Simulation summary

Within PBE+U, spinel Co3O4 is found to have a K0 of 201 GPa. In experiments on it, the bulk modulus is 190.5 GPa (polycrystal, 295 K, resonant ultrasound spectroscopy).
Within RPBE, Cr3Si-type V3Ge is found to have a K0 of 174 GPa. As measured, V3Ge (Pm-3n) has a bulk modulus of 170 GPa (300 K).
Within r2SCAN+D4, chalcopyrite CdGeAs2 is found to have a K0 of 63 GPa. Experimentally, it has a bulk modulus of 69.7 GPa.
RbTi2(PO4)3 (R-3c) was studied in PBEsol, where its K0 equals 121 GPa. Measurements on it find a bulk modulus of 104 GPa (R-3c, single crystal, high-pressure single-crystal XRD).
Within vdW-DF3-opt2, zincite (ZnO) is found to have a K0 of 138 GPa. Experimentally, it has a bulk modulus of 142.6 GPa (wurtzite, x-ray diffraction under pressure).
Be4Si2O7(OH)2 (Cmc21) was studied in rVV10, where its K0 equals 74 GPa. In experiments on it, the bulk modulus is 72 GPa (bertrandite, high-pressure X-ray diffraction).
TiP-type MoC was studied in LDA, where its K0 equals 373 GPa.
hexagonal GaN was studied in r2SCAN, Reuss's bound at 300 K, where its K0 equals 191 GPa. When it is measured, the bulk modulus is 202.4 GPa (experimental value quoted from Tsuchiya et al.).
Bi-I was studied in r2SCANh, where its K0 equals 29 GPa. As measured, Bi (R-3m) has a bulk modulus of 31.3 GPa (293 K).
CrOCl (Pmmn, no. 59) was studied in HSE06+D3, Reuss's bound, as under hydrostatic pressure, where its K0 equals 30 GPa. As measured, it has a bulk modulus of 29 GPa (orthorhombic FeOCl-type layered ambient phase, single crystal, single-crystal x-ray diffraction in diamond anvil cell).
C15 CeAl2 was studied in PBE+D3, where its K0 equals 78 GPa. As measured, it has a bulk modulus of 63 GPa (C15 Laves, powder, 298 K, methanol-ethanol medium, high-pressure XRD).
uraninite (UO2) was studied in PBEsol, where its K0 equals 221 GPa. In experiments on it, the bulk modulus is 209 GPa (uraninite, 298 K, adiabatic).